Simulation summary

With PBE, we obtain for HfN (Fm-3m) (on the lattice of TiN) a B0 of 587 GPa. In the lab, unstrained HfN (rock salt, Fm-3m) shows a bulk modulus of 306 GPa (from single-crystal elastic constants).

With BLYP, we obtain for Cu6SnSb (Pmm2) (remark: doubtful: it relaxed to a cell whose proportions differ from the given one's by over 8%) a B0 of 59 GPa.

Calculations on B2 AlRu (Pm-3m) with PET-OMat-S (machine-learned potential) yield a B0 of 195 GPa. Experiment gives AlRu (Pm-3m) a bulk modulus of 208 GPa (polycrystal, experimental column of Table 8).

With PET-MAD-S 1.6 (machine-learned potential), we obtain for CdMg4S5 (R3m) a B0 of 58 GPa.

With MACE-MPA-0 (machine-learned potential), we obtain for Hf2Zr2NbO10 (R-3m) a B0 of 251 GPa.

Calculations on TiSnS3Se (P3m1) with r2SCAN+rVV10 yield a B0 of 37 GPa.

With EAM (force field), we obtain for FePtNi2 (P2/m) a B0 of 180 GPa.

With MEAM (force field), we obtain for MnFe3Ni12 (P4/mmm) a B0 of 183 GPa.

With rigid-ion Morse (force field), we obtain for BaSrZrTiO6 (P4_2/m) (remark: doubtful) a B0 of 171 GPa.

Calculations on Mn2CoNi (P4/mmm) with MACE-MPA-0 (machine-learned potential) yield a B0 of 161 GPa.

With LDA, we obtain for W a B0 of 337 GPa. As measured, it has a bulk modulus of 310 GPa (soft).

Calculations on Pt (Fm-3m) with PBE yield a B0 of 243 GPa. When Pt (Fm-3m) is measured, the bulk modulus is 282.7 GPa (fcc, 300 K).

Calculations on TiAg (Pm-3m) with PBEsol yield a B0 of 125 GPa.

Calculations on Co3NiGeSi3 (Pm) with SevenNet-l3i5 (machine-learned potential) (remark: doubtful: it relaxed to a cell whose proportions differ from the given one's by over 8%) yield a B0 of 168 GPa.

Calculations on MoSb (Pm-3m) with r2SCAN yield a B0 of 173 GPa.

With PET-OMAD-S (machine-learned potential), we obtain for RuCuAl4 (P4/mmm) a B0 of 110 GPa.